Simulation summary

## Hf4RhCu [P4/mmm]
BEEF-vdW results
remark: doubtful: it includes the strain energy of another functional's geometry
formation enthalpy: -0.38 eV per atom

## GaAl$_{5}$PAs$_{2}$Sb$_{3}$ [Cm]
r2SCAN meta-GGA results
formation enthalpy: -0.40 eV per atom

## Cs3Ag3As2 [R-3m]
PET-MAD-S 1.6+D3(BJ) (machine-learned potential) results
formation enthalpy: -0.42 eV per atom

## ZrNiPt7 [Fmm2]
SevenNet-0 (machine-learned potential) results
formation enthalpy: -0.45 eV per atom

## HfV2Mo3Si3 [Amm2]
MACE-MPA-0 (machine-learned potential) results
formation enthalpy: -0.50 eV per atom

## P$_{4}$SeS$_{5}$ [P1]
PET-OMat-S+D3(BJ) (machine-learned potential) results
formation enthalpy: -0.20 eV per atom

## CuAuNi$_{2}$ [P4mm]
BEEF-vdW results
remark: doubtful: it includes the strain energy of another functional's geometry
formation enthalpy: 0.11 eV per atom

## ZnO [I4/m]
HSE06 hybrid DFT results
formation enthalpy: -1.46 eV per atom
measured: ZnO (P63mc): formation enthalpy -83.17 kcal/mol (powder, 298 K, inactive, BET 0.5 m2/g)

## ScGeTe$_{3}$ [P2$_{1}$/m], free-standing 2D crystal, 1-layer slab
r2SCAN meta-GGA results
remark: doubtful: it includes the strain energy of another functional's geometry
formation enthalpy: -0.67 eV per atom

## Al$_{7}$Ga$_{5}$ [C2/m]
DFT (PBEsol) results
formation enthalpy: 0.02 eV per atom

## Sr2SnSbP [Cm]
DFT (PBEsol) results
formation enthalpy: -0.77 eV per atom

## TiAlSiN [P6$_{3}$mc]
DFT (PBEsol) results
formation enthalpy: -0.49 eV per atom

## Ca2W2N5 [C2/m]
PET-MAD-S 1.6 (machine-learned potential) results
formation enthalpy: -0.98 eV per atom

## Fe2PdB2 [P4/mbm]
WC results
remark: doubtful: it includes the strain energy of another functional's geometry
formation enthalpy: -0.14 eV per atom

## GaAlZnSe$_{4}$ [Imma]
MACE-MPA-0+D3(BJ) (machine-learned potential) results
formation enthalpy: -0.70 eV per atom

## Ga$_{2}$AsSb [P2$_{1}$]
r2SCAN+SOC results
remark: doubtful: it includes the strain energy of another functional's geometry
formation enthalpy: 0.05 eV per atom

## Co$_{4}$La$_{2}$SiGeN$_{2}$ [Amm2]
DFT (PBEsol) results
formation enthalpy: -0.77 eV per atom

## SnMn$_{3}$ [P6$_{3}$/mmc]
PET-OMat-S (machine-learned potential) results
formation enthalpy: 0.08 eV per atom

## RbAgS3 [C2/c]
r2SCAN meta-GGA results
formation enthalpy: -0.53 eV per atom

## SnInAg [P2/m]
r2SCAN meta-GGA results
formation enthalpy: 0.05 eV per atom

## α-Si$_{3}$N$_{4}$
r2SCAN meta-GGA results
formation enthalpy: -1.28 eV per atom
measured: formation enthalpy -828.7 kJ/mol (powder, 298.15 K, fluorine combustion calorimetry)

## CaAg2Zn2 [I4/mmm]
PET-MAD-S 1.6 (machine-learned potential) results
formation enthalpy: -0.20 eV per atom

## RhIr$_{2}$Fe [I-4m2]
BEEF-vdW results
remark: doubtful: it includes the strain energy of another functional's geometry
formation enthalpy: -0.06 eV per atom

## Ni3PtPd3Al [C2/c]
DFT (PBEsol) results
formation enthalpy: -0.26 eV per atom